DFT results

DFT (PBEsol) predicts that Bi substituting for Sn in SnGeSi8 (space group R3m) (1 in 4) (remark: doubtful: it includes the strain energy of another functional's geometry) has a substitution energy E$_{sub}$ of 0.98 eV.
DFT (PBEsol) predicts that Va$_\text{Ti}^{0}$ in rutile (O$_2$Ti) (O-rich limit, 24-atom supercell) (remark: doubtful: the run may have ended in a false, metastable or unconverged electronic or spin state) has a defect formation energy of 5.80 eV.
HSE06@PBE gives a sheet of r-BN (space group R3m) (5 layers) a calculated energy band gap of 5.24 eV. When BN (R3m) is measured, the optical gap is 6.15 eV (film, 1 layer, 4 K, deep-UV reflectance contrast).
DFT (PBEsol) gives diamond-cubic Ge(111) surface (space group Fd-3m) (slab thickness 16.4 Å, H-passivated) an ionisation energy of 4.35 eV.
DFT (PBEsol) predicts that Zn substituting for Al in CoCuAl (space group F-43m) (12.5% Zn) has a DOS within ~0.4 eV of E$_F$ of 1.158 states/eV per atom, an electron spin polarization in an energy window around E$_F$ of -53.18 %, a net magnetic moment of the simulation cell (spin only) of 6.465 Bohr magnetons and a highest spin magnetic moment among all atomic sites of 0.864 Bohr magnetons.
DFT (PBE) gives Mo$_\text{V}$ in CuLi$_2$S$_4$V (space group P-42m) (substituted fraction x = 1/4) a net magnetic moment of the simulation cell (spin only) of 0.999 Bohr magnetons and a highest spin magnetic moment among all atomic sites of 0.543 Bohr magnetons.
revPBE gives Hf substituting for Ta in TaNbVN3 (space group P3m1) (1 in 4) (remark: doubtful) a DOS within ~0.4 eV of E$_F$ of 0.234 states/eV per atom.
MACE-MPA-0 (machine-learned potential) predicts that a neutral Hf vacancy (next to 4 C and 2 N) in Hf3CN2 (space group I4/mmm) (30-atom cell, from the pure elements) has a defect formation energy of 4.97 eV.